AgZn5 (P-62m) by PET-OMAD-S (machine-learned potential) → elastic constant C44 48.44 GPa, Poisson's ratio (Hill average) 0.332, longitudinal speed of sound in a polycrystal 4.347 km/s, transverse speed of sound in a polycrystal 2.182 km/s, elastic Debye temperature 301.0 K
ordered NiGe$_{0.5}$Si$_{0.5}$ (#129) by DFT-LDA (remark: doubtful: it includes the strain energy of another functional's geometry) → formation energy -0.37 eV per atom
ZrHfCa$_2$Sb$_4$ (#10) by r2SCAN meta-GGA → lattice constant a 7.314 Å, lattice constant b 4.217 Å, lattice constant c 7.708 Å, density 6.161 g/cm³, mean distance to the nearest neighbour 2.990 Å, β of the conventional cell 108.4 °
GaIn$_5$As$_2$Sb$_4$ (#8) by sX-LDA → calculated band gap 0.00 eV
Sn$_2$YLaSb$_2$O$_{12}$ (#157), +1.5% (0001) biaxial strain by PET-MAD-S 1.6 (machine-learned potential) → energy relative to the unstrained cell 5.378 meV/atom, mean in-plane stress, positive in tension 4.150 GPa
1T-titanium(IV) selenide (#164), -1.5% uniaxial deformation along [1$\bar{1}$00] by r2SCAN+D3(BJ) → volume 21.6 Å³ per atom [measured: unstrained TiSe2 (P-3m1): volume 21.80 Å³/atom (diffraction)]
HgB$_2$C$_8$N$_8$ (#164) by DFT-LDA (remark: doubtful) → hole mass (harmonic mean over directions) 4.499 m_e
BeCdMg$_3$SeTe$_4$ (#8) by r2SCAN meta-GGA → mean electron effective mass 0.23 electron masses
TiMoNiAl5 (Pmm2) by DFT-LDA → volume 14.1 Å³ per atom
Sr2GaSiN (P21/m) by SOGGA11 → calculated band gap 0.20 eV
Ag$_3$NaFr$_4$S$_4$ (#12) by HSEsol → calculated smallest direct gap 2.703 eV
Ga$_3$LaMg$_4$ (#123) by r2SCAN+SOC → volume 22.5 Å³ per atom
L12 SnNi3 (Pm-3m) by HSE06 hybrid DFT → calculated band gap 0.00 eV [measured: SnNi3 (P63/mmc): band gap 0 eV (metallic, no gap)]
Rh$_3$Mn$_2$Ge (#164), under 9 GPa by rVV10 (remark: doubtful: differences from other cells or methods may come from unequal k-meshes, smearings or other settings) → magnetocrystalline anisotropy (positive for an easy axis) 0.024 meV/atom, magnetocrystalline anisotropy per volume (positive for an easy axis) 0.281 MJ/m³
WPO$_4$F (#15), (001) biaxial strain, ε$_∥$ = +2%, ε$_⊥$ = 0 by r2SCAN meta-GGA → mean distance to the nearest neighbour 1.668 Å, shortest distance from W to its first shell of neighbours 1.998 Å, longest distance from W to its first shell of neighbours 2.006 Å
10H-zinc monosulfide (#186), [11$\bar{2}$0]–[1$\bar{1}$00] shear strain: +1.5% by GGA-PBEsol → hole mass (harmonic mean over directions) 0.433 m_e, energy relative to the unstrained cell 0.467 meV/atom, shear stress 0.536 GPa [measured: unstrained ZnS (phase not stated): hole mass 0.57 m_e (weighted average)]
MgTiO3 (R32), R32 order with 12% unlike pairs by DFT-LDA (remark: doubtful: it includes the strain energy of another functional's geometry) → formation energy -3.12 eV per atom [measured: MgTiO3 (trigonal, R-3): formation enthalpy -1572.6 kJ/mol (298 K)]
TiNi (#157) by OFR2 → net magnetic moment 0.17 μB per atom
Pt$_2$V$_2$Se$_5$Te$_3$ (#156), fixed Ta$_2$Pt$_2$Se$_5$Te$_3$ cell by DFT-LDA (remark: doubtful: the average over energy may be far from the value at the Fermi level itself, and can even change the other way) → density of states within about 0.4 eV of the Fermi level 0.613 states/eV per atom
MoBO4 (I-4) by HSE06 hybrid DFT → largest spin moment on one atom 0.822 μB
Mn$_2$CaP$_2$ (#164) by PBEsol+DMFT → largest lasting moment of a d shell in the paramagnet 1.751 μB, largest instantaneous moment of a d shell 2.534 μB, mass enhancement of the quasiparticles 3.656
CaBa$_2$Se$_2$F$_2$ (#115) by SevenNet-0+D3(BJ) (machine-learned potential) → shear modulus (Hill average) 19.51 GPa, Young's modulus (Hill average) 50.68 GPa, elastic constant C11 78.37 GPa, elastic constant C12 20.87 GPa, elastic constant C13 29.86 GPa, elastic constant C33 61.18 GPa
MgCuZn₄O₆ (P3) by SevenNet-l3i5 (machine-learned potential) (remark: without LO-TO splitting) → highest zone-center phonon frequency 497 cm⁻¹
Pb$_3$MgS$_2$SeTe (#107), ε = +1.6% along [110], all other strain components zero by GGA-PBEsol → onset of strong absorption (10 per μm) 1.429 eV, reflectance at 589 nm 49.51 %, refractive index at 589 nm 4.840, extinction coefficient at 589 nm 2.059, refractive index at 193 nm 1.219, extinction coefficient at 193 nm 1.929
Ca$_2$Nb$_2$O$_7$ (calcium pyroniobate) (#12) by r2SCAN meta-GGA → formation energy -3.22 eV per atom [measured: Ca2Nb2O7 (P21): formation enthalpy -3346 kJ/mol (298.15 K)]
Sr2RuMnO6 (I4/m) by r2SCAN meta-GGA (remark: not the ground state; doubtful: the run may have ended in a false, metastable or unconverged electronic or spin state) → density of states within about 0.4 eV of the Fermi level 0.544 states/eV per atom, spin polarisation near the Fermi level 19.88 %
La2W2C3 (C2/m) by HSE06 hybrid DFT (remark: doubtful: it includes the strain energy of another functional's geometry) → formation energy -0.21 eV per atom
TlLaS$_2$ (#166) by GGA-PBEsol (remark: without LO-TO splitting) → highest zone-center phonon frequency 238 cm⁻¹
PtNi$_2$IrSc$_2$ (#2) by r2SCAN meta-GGA → density of states within about 0.4 eV of the Fermi level 0.838 states/eV per atom, energy relative to the C2/m order 0.214 meV/atom
Bi$_4$Se$_3$ (#166) by r2SCAN+D3(BJ) → volume 30.8 Å³ per atom
paramontroseite vanadium(IV) oxide, -2% uniaxial deformation along [001] by r2SCAN meta-GGA → density of states within about 0.4 eV of the Fermi level 0.413 states/eV per atom, spin polarisation near the Fermi level 99.92 %, largest spin moment on one atom 0.847 μB, energy relative to the unstrained cell 1.152 meV/atom, uniaxial stress, positive in tension -1.695 GPa
PdPtFe$_6$ (#8) by EAM (force field) → transverse speed of sound in a polycrystal 1.995 km/s, elastic Debye temperature 290.1 K